Simulation summary

Within PBE, MoRe3S4Te4 (R3m) (-1.5% biaxial strain in the (0001) plane) is found to have a volume of 21.8 Å³/atom.
Within GFN1-xTB (tight binding), Ti5NbC3N3 (P3m1, trigonal) is found to have a volume of 9.0 Å³/atom.
Si7C (P-43m) was studied in PET-MAD-S 1.6 (machine-learned potential), where its volume equals 17.2 Å³/atom.
As measured, VC (Fm-3m) has a volume of 9.14 Å³/atom (diffraction). rock-salt VC (Fm-3m) was studied in PBE, where its volume equals 9.0 Å³/atom.